| Crystal | Symmetry | System | Functional | Remark | Result | lab value |
|---|---|---|---|---|---|---|
| C14H24N2NiO15P4 | C2/c | +1% biaxial strain in the (001) plane | rVV10 | - | calculated energy band gap 2.2 eV | - |
| rhombohedral silver bismuth selenide | - | pressurized to 3 GPa | DFT-LDA | doubtful: the gap is so narrow that the bands may be crossed or inverted | calculated energy band gap 0.0 eV | AgBiSe2 (P-3m1) at ambient pressure: band gap 0.6 eV (at an unstated temperature) |
| CaPb2Te3 | C2/m, no. 12 | - | MN12-SX | - | calculated energy band gap 2.1 eV | - |
| Pt2Pd3Si4 | P3m1, no. 156 | pressurized to 5 GPa | r2SCAN meta-GGA | - | DOS within ~0.2 eV of E_F 0.350 states/eV per atom | - |